Computed values

formula & space group & system & theory & remark & net magnetization [μB/atom] & lab value \\
\hline
MnFe$_{2}$PtNi$_{2}$ & P4mm, #99 & (1 1 0) facet, 3.7-Å-thick slab & r2SCAN & not the ground state & 2.02 & - \\
NiCu$_{3}$ & P4/mmm, #123 & (1 1 0) facet, 3.5-Å-thick slab & HISS & - & 0.22 & - \\
UCoP$_{2}$ & P4/nmm, #129 & (1 0 0) facet, 3.6-Å-thick slab & LDA & - & 0.44 & - \\
monoclinic sodium holmium chloride Na3HoCl6 (010) surface & No. 14 & t_film = 3.6 Å & PBEsol & - & 0.40 & - \\
VRh$_{2}$Ga & I4/mmm, #139 & (1 0 0) facet, 7.8-Å-thick slab & SOGGA & - & 0.21 & - \\
ErFe2B2 (erbium iron boride) & I4/mmm & - & r2SCAN & - & 1.22 & - \\
MnPdAl$_{2}$ & P4/mmm, #123 & - & vdW-DF-C09 & - & 0.49 & - \\
NiFe & P2/m, #10 & - & PBEsol & - & 1.57 & Fe0.5Ni0.5 (alloy, Fm-3m): saturation moment per atom = 1.69 μB (experimental value quoted from Swartzendruber et al.) \\
V$_{2}$Sn$_{3}$Se$_{10}$ & C2/m, #12 & - & LDA & - & 0.10 & - \\
MnFeGa & I4mm, #107 & - & HSE06 & - & 2.00 & - \\
MnCu$_{2}$Ga$_{3}$ & P4/mmm, #123 & - & r2SCAN & - & 0.55 & - \\
Rb$_{2}$LiCrI$_{6}$ & - & (10-10) film, ~14 Å thick, indexed on the ordered crystal's axes, outermost I replaced by Br & PBEsol & - & 0.30 & - \\
Sc$_{4}$CoNi$_{3}$ & P4/mmm, #123 & - & r2SCAN & - & 0.15 & - \\
vanadium(IV) telluride (VTe$_{2}$) & R3m, #160 & - & r²SCAN+rVV10 & - & 0.34 & - \\
CdNiF$_{4}$ & - & (010) film, thickness ≈ 10 Å, indexed as {110} in the underlying tetragonal cell, H substituted for the outermost F & HSEsol & - & 0.33 & - \\
TiNb$_{5}$W$_{2}$Co$_{4}$ & I4/mmm, #139 & - & HSE06 & - & 0.48 & - \\